ScZrPCl2 (space group P3m1) by r2SCAN+rVV10 → cell volume per atom 21 Å³/atom
orthorhombic CsTe$_{3}$YZn (space group Cmcm, No. 63) by r2SCAN → cell volume per atom 37 Å³/atom; vs experiment: volume = 35.46 Å³/atom (153 K, diffraction)